When Hg<sub>5</sub>ZnP<sub>2</sub>BiAs (space group Amm2, no. 38) is calculated with PBE, the volume is 27.2 Å³ per atom.
When NbCrCN (space group P4/mmm, no. 123) is calculated with PBE (remark: not the ground state), the formation energy is -0.48 eV per atom.
We ran r2SCAN on Ta<sub>2</sub>O<sub>5</sub> (space group I4/mmm, no. 139) (at 2 GPa) and found that its lattice constant a is 5.250 Å, its lattice constant c is 9.474 Å, its density is 5.621 g/cm³ and its mean distance to the nearest neighbour is 1.902 Å. In experiments on Ta2O5 (α (tetragonal)) at ambient pressure, the density is 8.37 g/cm³ (296 K).
We ran PET-OMat-S (machine-learned potential) on Mg3Zn5SSe7 (space group Pm) (-3% biaxial strain in the (010) plane) and found that its volume is 23.5 Å³ per atom.
We ran SevenNet-0 (machine-learned potential) on Ru<sub>2</sub>Ca<sub>3</sub>O<sub>7</sub> (space group I4/mmm, no. 139) and found that its formation energy is -1.93 eV per atom.
When CuAl (space group Pm-3m) is calculated with PBEsol, the volume is 13.0 Å³ per atom. In the lab, CuAl (C2/m) shows a volume of 14.03 Å³/atom (diffraction).
We ran PBEsol on Magnéli phase V<sub>5</sub>O<sub>9</sub> (space group P-1, no. 2) (+0.8% isotropic strain within the (001) plane) and found that its net magnetic moment is 0.50 μB per atom.
When VNbTi<sub>2</sub>Si<sub>8</sub> (space group C222, no. 21) is calculated with PET-MAD-S 1.6 (machine-learned potential), the formation energy is -0.51 eV per atom.